AgMgSr (P4/nmm), fixed SrMgZn cell by GGA-PBEsol => density of states within about 0.2 eV of the Fermi level 0.656 states/eV per atom, Drude plasma energy (mean over directions) 4.896 eV, Drude plasma energy (in the basal plane) 5.428 eV, Drude plasma energy (along c) 3.602 eV, resistivity times mean free path, ρλ (mean over directions) 13.60 10⁻¹⁶ Ω m², resistivity times mean free path, ρλ (in the basal plane) 11.46 10⁻¹⁶ Ω m²
AgAuMg2 (Fm-3m) by r²SCAN+SOC => formation energy -0.44 eV/atom
GaIn2Se2Te (P3m1), uniaxial ε_[11-20] = +1.6%, ε_⊥ = 0 by HISS => calculated band gap 0.94 eV
Mg6SSe5 (C2/m) by HSE => calculated band gap 2.79 eV
In3AlAs2Sb2 (P3m1) by DFT-LDA => shear modulus (Hill average) 24.46 GPa, Young's modulus (Hill average) 63.70 GPa, elastic constant C11 86.74 GPa, elastic constant C12 40.10 GPa, elastic constant C13 30.07 GPa, elastic constant C33 109.6 GPa
La4Sn3Ge (Cm) by SevenNet-l3i5 (machine-learned potential) => bulk modulus 51 GPa
Ba2Ca2SbTe2Cl (I4/mmm) by DFT-LDA (remark: doubtful: it includes the strain energy of another functional's geometry) => energy of mixing from Ba4SbTe2Cl and Ca4SbTe2Cl in the I4/mmm structure 56.88 meV/atom
Al2B3N5 (R3m), at 10 gigapascals by GGA-PBEsol => calculated smallest direct gap 3.463 eV
NaZnAsO4 (sodium zinc arsenate) (I-4) by PET-OMat-S+D3(BJ) (machine-learned potential) => shear modulus (Hill average) 19.19 GPa, Young's modulus (Hill average) 51.16 GPa, elastic constant C11 82.91 GPa, elastic constant C12 42.41 GPa, elastic constant C13 41.59 GPa, elastic constant C33 54.77 GPa
Cs3KSe2 (P-4m2) by GGA-PBEsol => long-wavelength refractive index (mean over directions) 1.903
Ba2Ir2CuRhB4 (C222) by GGA-PBEsol => elastic Debye temperature 316.6 K
InLiPtZr (F-43m) by MACE-MPA-0 (machine-learned potential) (remark: without LO-TO splitting) => highest zone-center phonon frequency 380 cm-1
Ca2CdO3 (Immm) by r²SCAN => formation energy -2.60 eV/atom
Zr2IrNi3 (R-3m) by DFT-LDA => formation energy -0.59 eV/atom
AlCdInSe4 (I-4) by GGA-PBEsol => static dielectric constant 10.4
hexagonal GaInO3 (P63/mmc) by WC => calculated band gap 1.53 eV; vs measured: GaInO3 (β-Ga2O3 type, C2/m): band gap 3.3 eV (approximate)
Al5As3GaN3 (P3m1) by GGA-PBEsol => elastic constant C33 191.1 GPa, elastic constant C44 42.80 GPa, Poisson's ratio (Hill average) 0.307, longitudinal speed of sound in a polycrystal 6.312 km/s, transverse speed of sound in a polycrystal 3.333 km/s, elastic Debye temperature 441.1 K
Cr4HfNb (F-43m), biaxially strained by +3% in the (110) plane by MACE-MPA-0 (machine-learned potential) => volume 15.0 Å³/atom
AlCuGaHf (Pmmm) by PET-OMAD-S (machine-learned potential) (remark: without LO-TO splitting) => highest zone-center phonon frequency 307 cm-1
SrO (strontium monoxide) (P63/mmc), starting prototype: wurtzite by r²SCAN0 => volume 20.1 Å³/atom; vs measured: SrO (Fm-3m): volume 14.99 Å³/atom (diffraction)
Ge2Pb3Sn5 (Imm2) by optB88-vdW => density of states within about 0.2 eV of the Fermi level 0.213 states/eV per atom
Sr4SbPBr2 (I-4m2), at 2 GPa by optB88-vdW => volume 32.3 Å³/atom
NbNi3Pt6Sc2 (C2/m) by PBEsol+DMFT => largest lasting moment of a d shell in the paramagnet 0.130 μB, largest instantaneous moment of a d shell 1.719 μB, mass enhancement of the quasiparticles 1.375
Au4BaPt (Cmmm), at 2 gigapascals by GGA-PBEsol => volume 20.5 Å³/atom